DFT results

We ran r2SCAN+U on Cu2MnO4 [Imma] and found that its magnetic moment is 0.1 μB/atom.
When La3Mg2SbO9 [P1] is calculated with r²SCAN, the magnetic moment is 0.0 μB/atom.
When Na6ZnO4 [P63mc] is calculated with r²SCAN, the density is 3.12 g/cm³, the energy above competing phases is -7 meV/atom and the cohesive energy is 3.22 eV/atom.
When Mn2SbO6 [P42/mnm] is calculated with r2SCAN+U, the density is 5.76 g/cm³, the energy above competing phases is 8 meV/atom and the states at Fermi level is 0.10 per eV per atom.
When CsIr(PO4)2 [C2/m] is calculated with r²SCAN, the largest atomic moment is 0.71 μB, the magnetisation is 0.00 T and the lead of parallel spins over the best other order is -75 meV per magnetic atom.
We ran r²SCAN on Cs5AuSn4 [I-4] and found that its formation energy is -0.4 eV/atom.
When KMnFeS3 [C2221] is calculated with r²SCAN, the volume is 24 Å³/atom.
When NaSi2O4(OH)·H2O [Fdd2] is calculated with r²SCAN, the volume is 11 Å³/atom. Experiment gives NaSi2O4(OH)·H2O (Fdd2) a volume of 10.89 Å³/atom (diffraction).
We ran r²SCAN on Na3Co2S4 [Cm] and found that its magnetic moment is 0.0 μB/atom.
When Sc3BeC [Pm-3m] is calculated with r²SCAN, the volume is 18 Å³/atom.
We ran r2SCAN+U on LiCrO2 [I41/amd] and found that its formation energy is -2.4 eV/atom.
When lanthanum tritelluride [Cmcm] is calculated with r2SCAN+rVV10, the density is 6.70 g/cm³, the energy above competing phases is -12 meV/atom, the cohesive energy is 4.19 eV/atom and the states at Fermi level is 0.20 per eV per atom. Measurements on LaTe3 (Cmcm) find a density of 6.88 g/cm³ (orthorhombic (pseudotetragonal)).
When Sr5SnBr6 [C2/m] is calculated with r²SCAN, the electronic permittivity by r2SCAN is 4.19.
We ran r²SCAN on Ni5Be4B [C2/m] and found that its formation energy is -0.4 eV/atom.
We ran r2SCAN+U on Cu2Co9O11 [P-3m1] (remark: the magnetic order is undecided) and found that its largest atomic moment is 2.61 μB, its magnetisation is 0.00 T, its size of the spin polarisation at Fermi level is 0.0 % and its lead of parallel spins over the best other order is -39 meV per magnetic atom.
When ordered CsI0.5Br0.5 [R-3m] is calculated with r²SCAN, the volume is 54 Å³/atom.
We ran r2SCAN+rVV10 on RbSrLaI6 [P312] and found that its magnetic moment is 0.0 μB/atom.
We ran the learned potential PET-MAD, at its own relaxed structure and not DFT's on Ta3Mo3BP2 [P-62m] and found that its volume, as a learned potential alone relaxes it is 14.27 Å³ per atom, its formation energy, as a learned potential alone relaxes it is -0.639 eV per atom and its energy above rivals, as a learned potential alone relaxes it is 42 meV per atom.
When YMn4Fe4Ga4 [I4/mmm] is calculated with GGA-PBE, the magnetic moment is 0.0 μB/atom.
When MgNiSi [Ama2] (spin-unpolarized) is calculated with r²SCAN, the volume is 13 Å³/atom.
We ran r²SCAN on NaAgGa2Te4 [I-4] and found that its density is 5.00 g/cm³, its energy above competing phases is 28 meV/atom and its cohesive energy is 2.85 eV/atom.
We ran r2SCAN+rVV10 on Sr2RuO3Br [Pmc21] and found that its density is 5.78 g/cm³, its energy above competing phases is 399 meV/atom, its cohesive energy is 4.89 eV/atom and its states at Fermi level is 0.07 per eV per atom.
We ran DD-r2SCANH with spin-orbit coupling on barium aluminum oxide [P6322] and found that its theoretical band gap is 7.4 eV. Experiment gives BaAl2O4 (P63) an optical gap of 6.5 eV (roughly, at 10 K, by ultraviolet excitation spectroscopy, on a powder).
We ran r²SCAN on PbCuIO6 [P312] and found that its magnetic moment is 0.0 μB/atom.